Calculations on Ti2Sm2O5S2 (I4/mmm, no. 139) (on the r2SCAN structure) with an optimally tuned hybrid (remark: 4f levels left out) yield a calculated min. direct gap of 2.49 eV. Experimentally, it has a band gap of 2.13 eV. Calculations on Sn3NaK3Se8 (P4/nbm, no. 125) with r2SCAN yield a calculated min. direct gap of 1.90 eV. With MS2, we obtain for CeOs4P12 (Im-3) a calculated min. direct gap of 0.30 eV. In the lab, CeOs4P12 (Im-3) shows an optical gap of 0.3 eV (filled skutterudite, optical). Calculations on cubic SnBaO3 with r2SCAN0 yield a calculated min. direct gap of 4.49 eV. Experiment gives it a smallest direct gap of 3.5 eV (single crystal, onset of direct absorption, approximate, ellipsometry). With HSE06, we obtain for CdCl2-type NiI2 (R-3m, no. 166) a calculated min. direct gap of 2.55 eV. Measurements on NiI2 (P-3m1) find a band gap of 1.65 eV (film, 1 layer, 5 K, scanning tunnelling spectroscopy). Calculations on pyrochlore Y2Ti2O7 (Fd-3m) (on the r2SCAN structure) with HSE06 yield a calculated min. direct gap of 4.51 eV. Calculations on CdBiO2Cl (P21/m, no. 11) (on the r2SCAN+rVV10 structure) with r2SCANh yield a calculated min. direct gap of 4.29 eV. With CAM-B3LYP, we obtain for monoclinic WNiO4 (on the r2SCAN+U structure) a calculated min. direct gap of 7.22 eV. Measurements on WNiO4 (P2/c) find a smallest direct gap of 3.0 eV (nanostructure, UV-Vis-NIR absorbance).